Crystal, Symmetry, Case, Method, Calculated band gap [eV], experiment
Ga2PAs, P3m1, "(11-20) surface plane, 5.9 Å thick", HSE06@PBE, 1.57, "bulk GaP0.5As0.5 (alloy, F-43m): band gap = 2.05 eV"
MnP-type NiSi, Pnma, "(001) surface, 5.5 Å film", RPBE, 0.00, "bulk NiSi (Pnma): band gap = 0 eV (metallic, no gap)"
AgSe, F-43m, "(110) surface plane, 19.0 Å thick", r2SCAN+D3(BJ), 0.00, -
iridium, Cmcm, -, DFT-PBEsol, 0.00, "Ir (fcc, Fm-3m): band gap = 0 eV (a metal, no gap)"
NbWCN, P3m1, "(11-20) surface, 7.3 Å film", DFT (LDA), 0.00, -
rock-salt barium monosulfide, Fm-3m, -, GW (G0W0@PBE), 3.43, band gap = 4.0 eV
TaGeSi, C2, "(001) surface plane, 20.0 Å thick", DFT-PBEsol, 0.00, "bulk TaGeSi (phase not stated): band gap = 0 eV (metallic, no gap)"
CoIrSi2, P21, "(001) surface plane, 4.6 Å thick", DFT-PBEsol, 0.00, -
SiSn, F-43m, "(110) surface plane, 12.7-Å-thick slab passivated with hydrogen", HSE06@PBE, 1.51, -
B20 cobalt monosilicide, P213, "(001) surface plane, 6.6 Å thick", WC, 0.00, -
Al4InSb5, Cm, -, B3LYP, 1.93, -
cadmium dichloride, R-3m, "2D slab, thickness of 5 layers", HSE06@PBE, 4.84, "bulk CdCl2 (R-3m): band gap = 6.4 eV (single crystal, near-normal-incidence reflectance)"
ZnMgO2, R-3m, "(11-20) surface plane, 4.5 Å thick", HSE06@PBE, 1.94, "ZnMgO2 (alloy, P63mc): band gap = 4.5 eV (film)"
Y2MgC2, P-6m2, -, DFT-r2SCAN, 0.00, -
scheelite-type lead molybdenum oxide, -, -, B3LYP, 4.18, -
BiNaSe2, Fd-3m, "(001) surface plane, 15.1 Å thick", DFT-PBE, 1.38, -
O2-LiCoO2, P63mc, -, HSE03, 3.89, -
Rb3CsI2Br2, I4/mmm, -, vdW-DF, 3.89, -
cubic boron monoarsenide, F-43m, "(110) surface plane, 11.8 Å thick", HSE03, 0.73, "BAs (cubic, F-43m): band gap = 2.1 eV (single crystal, (110) face, approximate, interior of cleaved surface, p-type, possible tip-induced band bending, scanning tunnelling spectroscopy)"
ZrHfC2, P-6m2, "(11-20) surface plane, 6.7 Å thick", PW91, 0.00, -
alpha-quartz silicon(IV) oxide, P3121, -, GW (G0W0@PBE), 8.83, "band gap = 8.9 eV (hexagonal, direct)"
NiPtGe2, Pmc21, "(110) surface plane, 12.4 Å thick", DFT-PBEsol, 0.00, -
AgIn2Li, P4/mmm, -, optB88-vdW, 0.00, -
InCuSeS, Cc, "(010) surface plane, 4.0 Å thick", DFT-PBE, 1.64, "bulk InCuSeS (alloy, I-42d): band gap = 1.2 eV"